{"formula": "TiMoSi2C4", "sg": "P3m1, No. 156", "case": "at 16 gigapascals", "xc": "HSE", "volume [Å³ per atom]": 10.8}
{"formula": "cubic ScF3", "xc": "SevenNet-l3i5 (machine-learned potential)", "volume [Å³ per atom]": 16.8, "experiment": "volume = 16.15 Å³/atom (300 K, diffraction)"}
{"formula": "Cd5S3Se2", "sg": "I-4m2", "case": "+1% uniaxial strain along [001]", "xc": "r²SCAN", "volume [Å³ per atom]": 26.8}
{"formula": "WPt2", "sg": "Cmcm, No. 63", "xc": "GGA-PBEsol", "volume [Å³ per atom]": 15.0}